Computed values

## Mg2Si in Fm-3m, +2% biaxial strain in the (111) plane
DFT (PBEsol) results
minimum optical phonon frequency ω$_{min}$ at the Γ point (imaginary modes negative): 248.1 cm-1

## RbNbO$_{3}$ in P4mm
DFT (PBEsol) results
mean atomic volume: 16.0 Å³/atom
measured: RbNbO3 (P-1): volume 17.27 Å³/atom (diffraction)

## Sr$_{3}$Ca$_{3}$SnS$_{8}$ in R$\bar{3}$m
DFT (PBEsol) results
enthalpy of formation: -1.84 eV atom⁻¹

## Ti2ZnSb3 in P-4m2
DFT (PBEsol) results
incompressibility: 100 GPa

## YZrSn in P4/nmm
r2SCAN meta-GGA results
computed energy band gap: 0.00 eV

## Nb5Ga in P2/m, +0.75% uniaxial strain along [100]
HSE06 hybrid DFT results
electronic DOS in a window of about ±0.2 eV centered on the Fermi energy: 0.719 states/eV per atom

## Zr$_{3}$SSe$_{5}$ in P3m1, at a pressure of 2 GPa
PET-OMAD-S+D3(BJ) (machine-learned potential) results
remark: without LO-TO splitting
maximum zone-center phonon frequency (no LO-TO splitting): 336 cm-1

## Fe$_{3}$Ga in Immm, +2% [010] uniaxial strain, lateral dimensions fixed
PBEsol+DMFT results
computed energy band gap: 0.00 eV

## B$_{2}$Al$_{4}$P$_{5}$As in P3m1
HSE06 hybrid DFT results
computed energy band gap: 1.25 eV

## GaPTe$_{2}$ in R$\bar{3}$m
r2SCAN meta-GGA results
enthalpy of formation: 0.10 eV atom⁻¹

## Cu$_{6}$SnMoSe$_{4}$S$_{4}$ in Imm2
DFT (PBEsol) results
Debye temperature from elastic constants: 255.5 K

## YTlPbI$_{6}$ in P312
DFT-LDA results
computed energy band gap: 2.64 eV

## HfAuZnIn in F$\bar{4}$3m
HSE06 hybrid DFT results
electronic DOS in a window of about ±0.2 eV centered on the Fermi energy: 0.212 states/eV per atom

## TiTa$_{4}$Mo in P$\bar{1}$
DFT (PBEsol) results
cell length a: 3.209 Å
lattice constant b: 5.357 Å
c-axis lattice parameter: 6.547 Å
volumetric mass density: 14.13 g cm⁻³
mean distance to the closest neighbouring atom: 2.760 Å
mean nearest-neighbour (NN) distance of titanium for a coordination number of 8: 2.813 Å

## GdYO$_{2}$F$_{2}$ in C2/m
HSE06 hybrid DFT results
remark: doubtful
hole effective mass (harmonic mean over directions): 2.765 m_e

## chalcopyrite-type CuPN$_{2}$, (110) in-plane biaxial strain of -1.6%
DFT (PBEsol) results
mean atomic volume: 9.3 Å³/atom